DFT results

Formula; Space group; System; Functional; Remark; Result; measured
SrCO3; R3m; -0.75% uniaxial strain along [0001]; SCAN; -; "total energy per atom referenced to zero strain 0.253 meV atom⁻¹; uniaxial stress (tension positive) -0.329 GPa"; -
BaTiS₃; R3̄c, no. 167; -; vdW-DF-C09; -; volume 21.8 Å3/atom; BaTiS3 (P63/mmc): volume 22.92 Å³/atom (diffraction)
ZnRh₂; Fd3̄m, no. 227; in the MgRh₂ lattice; OFR2; -; computed energy gap 0.00 eV; -
MgNiZn; Imma, no. 74; -; GGA-PBEsol; -; "density of states within about 0.2 eV of the Fermi energy 0.432 states/eV per atom; Hill-averaged shear modulus GH 55.20 GPa; Young's modulus E in the Hill approximation 141.4 GPa; Drude plasma energy ħω_p averaged over directions 5.348 eV; direction-averaged resistivity scaling figure of merit (ρ0λ) 11.04 10⁻¹⁶ Ω m²; ν (Hill average) 0.281"; -
Sc₄Sb₃Se; Pmm2, no. 25; -; r²SCAN-L; -; density of states within about 0.2 eV of the Fermi energy 0.423 states/eV per atom; -
tetragonal SiS₂; -; -; GGA-PBEsol; -; compression modulus 27 GPa; -
CdZn₂S₃; I4̄m2, no. 119; -; r²SCAN; -; "unit cell dimension a 3.902 angstrom; length of lattice vector c 16.84 angstrom; calculated density 4.396 g/cm3; mean nearest-neighbor separation 2.375 angstrom; shortest Cd–neighbor distance in the first coordination shell 2.525 angstrom; longest Cd–X distance (X = first-shell neighbor) 2.525 angstrom"; -
TaMo₃Se₇Te; P3m1, no. 156; -; r²SCAN+D3(BJ); -; heat of formation -0.72 eV atom⁻¹; -
Pt₃TeSSe₄; P3m1, no. 156; (0001) plane strained biaxially by -1%; rVV10; without LO-TO splitting; top zone-centre optical mode 273 1/cm; -
SrZnAsI; R-3m; -; mTASK; -; computed smallest direct gap 1.247 eV; -
AgGaSe₂; P3m1, no. 156; -; r²SCAN; -; volume 25.4 Å3/atom; AgGaSe2 (I-42d): volume 24.42 Å³/atom (diffraction)
HfSnPt2Se8; P2/m; -; r²SCAN+rVV10; -; heat of formation -0.68 eV atom⁻¹; -
Ca₄TaSbN₆; C2, no. 5; -; GGA-PBEsol; doubtful; CBM effective mass 0.49 m_0; -
CaRhP; I4₁md, no. 109; -; MACE-MPA-0 (machine-learned potential); -; heat of formation -1.01 eV atom⁻¹; -
Cu₂GaAlO₄; P3̄m1, no. 164; at 12 GPa; r²SCAN; -; computed energy gap 1.94 eV; CuAl0.5Ga0.5O2 (alloy, R-3m) at ambient pressure: band gap 2.84 eV (optical absorption)
MgRh₅; P6̄2m, no. 189; (0001) plane strained biaxially by +1%; HSE; -; "density of states within about 0.2 eV of the Fermi energy 0.606 states/eV per atom; total energy per atom referenced to zero strain 3.536 meV atom⁻¹; half-trace of the in-plane stress tensor (compression negative) 4.072 GPa"; -
AlVO4; F-43m; -; MACE-MPA-0 (machine-learned potential); -; "vL (polycrystal) 8.255 km s⁻¹; speed of sound (shear waves, polycrystal) 3.444 km s⁻¹; ΘD (elastic) 414.7 K"; -
InAl₂PAs₂; I4̄m2, no. 119; at 2 GPa; GGA-PBEsol; -; "lowest optical-branch frequency at the BZ center (negative for an imaginary mode) 59.22 1/cm; average lattice thermal conductivity at room temperature 16.03 W/m-K; basal-plane (⊥ c) lattice thermal conductivity at room temperature 18.72 W/m-K; lattice thermal conductivity (κxx + κyy + κzz)/3 at room temperature with one isotope per element 16.05 W/m-K"; -
Cs₂H₂FI₃; Fmm2, no. 42; -; G0W0+BSE; -; "binding energy Eb of the lowest-energy direct exciton 0.699 eV; first bright exciton energy EX 5.096 eV; RI at 589 nm (incl. excitons) 1.751"; -
Mn₃FeNi₂Al₆; Cmmm, no. 65; -; r²SCAN; doubtful; "speed of sound (shear waves, polycrystal) 3.990 km s⁻¹; ΘD (elastic) 563.8 K"; -
Sc₄Ga₃N₇; Immm, no. 71; in the Sc₄In₃N₇ lattice; HSE; -; computed smallest direct gap 2.284 eV; -
CsLiCu₂Br₄; I222, no. 23; uniaxial strain ε = -1% along [100]; HSE; -; computed energy gap 3.73 eV; -
InGa₂Si; Pmmm, no. 47; -; r²SCAN+SOC; doubtful: the k-mesh, or the interpolation on it, may be too coarse; "density of states within about 0.2 eV of the Fermi energy 0.398 states/eV per atom; mean Fermi speed 9.945 10⁵ m/s"; -
SrZrSi₂O₇; C2, no. 5; (001) plane strained biaxially by +2%; r²SCAN; -; "unit cell dimension a 7.175 angstrom; lattice constant b 8.934 angstrom; length of lattice vector c 4.594 angstrom; calculated density 3.982 g/cm3; mean nearest-neighbor separation 1.743 angstrom; shortest Zr–neighbor distance in the first coordination shell 2.084 angstrom"; -
LaCoNiP₂; I4̄m2, no. 119; (001) plane strained biaxially by +2%; HSE; -; "density of states within about 0.2 eV of the Fermi energy 0.335 states/eV per atom; spin polarization near the Fermi level -5.54 %; maximum local spin moment 1.800 μ_B; total energy per atom referenced to zero strain 6.886 meV atom⁻¹; half-trace of the in-plane stress tensor (compression negative) 3.312 GPa"; -
CaMgZn₂Bi₂N₆; P1, no. 1; -; r²SCAN+D3(BJ)-ATM; -; enthalpy of mixing ΔH_mix from the P1 end members CaMg₃Bi₂N₆ and CaZn₃Bi₂N₆ -1.642 meV atom⁻¹; -
MgZnO₂; C2/m, no. 12; at 5 GPa; HSEsol; -; computed smallest direct gap 4.355 eV; MgZnO2 (alloy, P63mc): band gap 4.5 eV (film)
Rb2HgBr3Cl; Cm; on the lattice of K2HgBr3Cl; HSE; -; computed smallest direct gap 3.629 eV; -
ZrSnTi2Te8; C2/m; -; r²SCAN+D3(BJ)-ATM+SOC; -; density of states within about 0.4 eV of the Fermi energy 0.413 states/eV per atom; -
MgSc2SiO6; R3; -; GGA-PBEsol; -; ΘD (elastic) 748.8 K; -
Cd4SSe2Te; R3m; -2% biaxial strain in the (10-10) plane; GGA-PBEsol; -; "total energy per atom referenced to zero strain 5.001 meV atom⁻¹; half-trace of the in-plane stress tensor (compression negative) -1.409 GPa"; -
LaAsO3; R3m; -; SevenNet-0+D3(BJ) (machine-learned potential); -; "C44 13.28 GPa; ν (Hill average) 0.384; vL (polycrystal) 3.826 km s⁻¹; speed of sound (shear waves, polycrystal) 1.663 km s⁻¹; ΘD (elastic) 204.4 K"; -